Calculated properties

With LDA, we obtain for elemental bromine (space group #64) (at 4 GPa) a volume of 23.9 Å³ per atom. Experimentally, Br (Cmce) at ambient pressure has a volume of 32.57 Å³/atom (123 K, diffraction).
Calculations on Hf4Ge3Sn (space group Cmm2) with r2SCAN (remark: doubtful: two programs disagree under PBEsol) yield an extinction coefficient at 193 nm of 2.613.
Calculations on Ni3PtGe2Si2 (space group #6) with rSCAN yield a density of states within about 0.2 eV of the Fermi level of 0.292 states/eV per atom.
Calculations on RhW2Ta (space group #225) with PBEsol+SOC yield a density of states within about 0.2 eV of the Fermi level of 1.367 states/eV per atom.
Calculations on Heusler AlCo2Nb (space group #225) (at 2 GPa) with PBEsol (remark: doubtful: the smearing may have much effect on the result) yield a magnetic moment of 0.50 μB per atom. When AlCo2Nb (Fm-3m) at ambient pressure is measured, the saturation moment per atom is 0.338 μB (at 4.2 or 5 K).
Calculations on CoPt2NiSc4 (space group #166) with r2SCAN yield a density of states within about 0.2 eV of the Fermi level of 0.614 states/eV per atom.
Calculations on ordered Ta0.5Nb0.5N (space group #164) with r2SCAN yield a density of states within about 0.4 eV of the Fermi level of 0.260 states/eV per atom.
With PBEsol, we obtain for WTiCSi (space group #160) ((0001)-plane biaxial strain: +2.4%) a volume of 13.1 Å³ per atom.
With v2-sregTM, we obtain for Mn4NbTi3 (space group #47) (+4.5% shear, axes [010] and [100]) a calculated band gap of 0.00 eV.
With N12, we obtain for Mo2VZrN4 (space group #10) (P2/m atomic arrangement with 44% mixed pairs) a density of states within about 0.4 eV of the Fermi level of 0.490 states/eV per atom.
Calculations on Al4Co4MoNbTi2 (space group #8) with vdW-DF-C09 (remark: doubtful: it includes the strain energy of another functional's geometry) yield a formation energy of -0.34 eV per atom.
Calculations on SrFeN2 (space group Cmce) (+1.5% biaxial strain in the (100) plane) with PET-MAD-S 1.6 (machine-learned potential) yield an energy relative to the unstrained cell of 4.498 meV/atom and a mean in-plane stress, positive in tension of 3.322 GPa.
Calculations on Ni2LaSb2 (space group #139) with HSE06 yield a calculated band gap of 0.00 eV.
With r2SCAN, we obtain for vanadium monophosphide (space group #109) a lattice constant a of 3.155 Å, a lattice constant c of 10.60 Å, a density of 5.160 g/cm³ and a mean distance to the nearest neighbour of 2.376 Å. As measured, VP (P63/mmc) has a density of 5 g/cm³ (X-ray).
Calculations on MnTiO3-II with LDA (remark: not the ground state) yield a magnetic moment of 1.00 μB per atom.
Calculations on Ir3MnO8 (space group #166) with rev-vdW-DF2 yield a formation energy of -0.91 eV per atom.
With vdW-DF-cx, we obtain for ScGe3O6H3 (space group R3m) (remark: doubtful: it includes the strain energy of another functional's geometry) a formation energy of -1.43 eV per atom.
Calculations on Ni2MoMnTi4 (space group #123) with SevenNet-l3i5 (machine-learned potential) yield an elastic constant C44 of 46.11 GPa, a Poisson's ratio (Hill average) of 0.388, a longitudinal speed of sound in a polycrystal of 5.918 km/s, a transverse speed of sound in a polycrystal of 2.529 km/s and an elastic Debye temperature of 352.1 K.
With rev-vdW-DF2, we obtain for Pt3HfSe5Te3 (space group #156) a volume of 23.3 Å³ per atom.
Calculations on RhRbCs2O6 (space group #225) with PBEsol yield a formation energy of -0.73 eV per atom.
With GFN1-xTB (tight binding), we obtain for Ag5FI4 (space group #139) an elastic constant C11 of 61.63 GPa, an elastic constant C12 of 45.29 GPa, an elastic constant C13 of 32.22 GPa, an elastic constant C33 of 81.79 GPa and an elastic constant C44 of -2.55 GPa.
Calculations on ordered Ba0.5Ca0.5Mn2As2 (space group #6) ((001)-plane biaxial strain: +1%) with HSE06 yield a density of states within about 0.2 eV of the Fermi level of 0.153 states/eV per atom and a largest spin moment on one atom of 4.171 μB.
With PBEsol, we obtain for Na4C4P3N (space group #42) (atomic ordering with C2 symmetry) a volume of 20.6 Å³ per atom.
Calculations on Cr2Ti2C3N (space group #166) with WC (remark: doubtful: it includes the strain energy of another functional's geometry) yield a formation energy of -0.79 eV per atom.